Computed values

DFT (r2SCAN) gives Hf4P3N2 (space group P63/mmc) a volume of 16 Å³/atom.
DFT (r2SCAN) predicts that Ti5Ta2Si2N10 (space group R-3m) (remark: the magnetic order is undecided) has a net magnetic moment of 0.0 μB/atom.
As measured, Ag3In (Pm-3m) has a volume of 17.79 Å³/atom (diffraction). DFT (r2SCAN) predicts that Ag3In (space group P63/mmc) has a volume of 18 Å³/atom.
r2SCAN+rVV10 predicts that KTcN2 (space group Cmce) has a volume of 18 Å³/atom.
r2SCAN+rVV10 gives Lu2TlB3 (space group P-3m1) a formation energy of -0.6 eV/atom.
DFT (r2SCAN) predicts that Zr3GaN (space group Cmcm) has a bulk modulus of 153 GPa.
r2SCAN+rVV10 gives the SbTe5 (001) surface (space group P2/m) a surface energy of 0.4 J/m2.
DFT (r2SCAN) gives the Hf4GaGe (321) surface (space group I422) a surface energy of 2.2 J/m2.
DFT (r2SCAN) predicts that the Au2AsP2 (041) surface (space group C2/m) has a surface energy of 0.8 J/m2.
r2SCAN+U gives Nb3Cu2Tl2 (space group P4/mmm) a net magnetic moment of 0.0 μB/atom.
r2SCAN+DMFT at 600 K with a fixed double counting, paramagnetic predicts that Fe2Ni3Al (space group Cmcm) (double counting: fixed, kelvin: 600) has a paramagnet's gap by DMFT of 0.0 eV.
DFT (r2SCAN) predicts that Sc4Co4Ge7 (space group I4/mmm) has a bulk modulus of 124 GPa.
hybrid DFT (HSE06) gives NaAgBeSiS4 (space group I-4) a theoretical band gap of 3.9 eV.
DFT (r2SCAN) gives WSi2N4 (space group P-6m2) a density of 6.62 g/cm³, an energy above competing phases of -72 meV/atom and a cohesive energy of 6.32 eV/atom.
r2SCAN+U predicts that the Ca4V2O9 (01-1) surface (space group P-1) has a surface energy of 0.5 J/m2.
DFT (r2SCAN) predicts that the Y5TaWO12 (001) surface (space group P-1) (remark: may be polar) has a surface energy of 1.4 J/m2.
DFT (r2SCAN) predicts that AcNiC2 (space group Amm2) has a net magnetic moment of 0.0 μB/atom.
evGW0 predicts that Li2SbAsO6 (space group R3) has a theoretical band gap of 6.5 eV.
DFT (r2SCAN) gives WMo6Be6B8 (space group P63/m) a shear modulus of 215 GPa and a Young's modulus of 510 GPa.
DFT (r2SCAN) predicts that Zr3Fe5Al (space group P63/mcm) has a bulk modulus of 134 GPa.
the study of a defect (r2SCAN, against HSE06's band edges) gives the H interstitial in Mg12TeS11 (space group P21/m) a defect's formation energy in mid-gap, under the growth that favours it of 2.38 eV.
Experimentally, Zn2SiO4 (R-3) has a density of 4 g/cm³ (willemite). r2SCAN+rVV10 predicts that Zn2SiO4 (space group R-3) has a density of 4.29 g/cm³, an energy above competing phases of -24 meV/atom and a cohesive energy of 5.09 eV/atom.
DFT (r2SCAN) predicts that Ni3RhAs4Se4 (space group P1) has a density of 7.23 g/cm³, an energy above competing phases of 18 meV/atom, a cohesive energy of 3.80 eV/atom and a states at Fermi level of 0.34 per eV per atom.
DFT (r2SCAN) gives the CsSr3Mg7Al9N16 (3-10) surface (space group P1) (remark: may be polar) a surface energy of 1.3 J/m2.
DFT (r2SCAN) gives SrNdAlGeO6 (space group P42/m) a formation energy of -3.0 eV/atom.
r2SCAN+rVV10 predicts that the La2O3 (10-14) surface (space group R-3c) has a surface energy of 1.1 J/m2.
DFT (r2SCAN) gives Cr3Si5B (space group Pmmm) a formation energy of -0.3 eV/atom.
DFT (r2SCAN) predicts that the Dy2Ru2Sn (112) surface (space group Immm) (remark: on (112), next to Dy and Ru) has a barrier to splitting adsorbed N2 in r2SCAN of 0.90 eV, a transition-state energy for splitting N2 in r2SCAN of -0.03 eV and an energy of N2's fragments side by side in r2SCAN of -1.35 eV.
r2SCAN+rVV10 predicts that Cd2GeTe4 (space group I-4) has a density of 5.84 g/cm³, an energy above competing phases of 5 meV/atom and a cohesive energy of 2.70 eV/atom.
DFT (r2SCAN) gives YCoC2 (space group P41) a formation energy of -0.4 eV/atom.
the study of a defect (r2SCAN, against HSE06's band edges) gives the H interstitial in Cu2BeSiTe4 (space group Pc) a defect's formation energy in mid-gap, under the growth that favours it of 1.50 eV.
r2SCAN, against HSE06's band edges predicts that N at the O position in TlB3O5 (space group P212121) has a defect's donor level, below the conduction-band bottom of 4.74 eV, a dopant acceptor level above the valence-band top of 2.37 eV and a defect's deepest level, from the nearer band edge of 2.37 eV.